Simulation summary

Measurements on TaPd3 (I4/mmm) find a volume of 15.01 Å³/atom (diffraction).
Task: estimate the PET-OMAD-S (machine-learned potential) result for D022 TaPd3 [I4/mmm].
Answer: volume 14.9 Å³ per atom

Q: What does M06-2X give for Ca₃Ga₃O₁₄SbSi₂ [P321]?
A: The calculated smallest direct gap is 8.855 eV.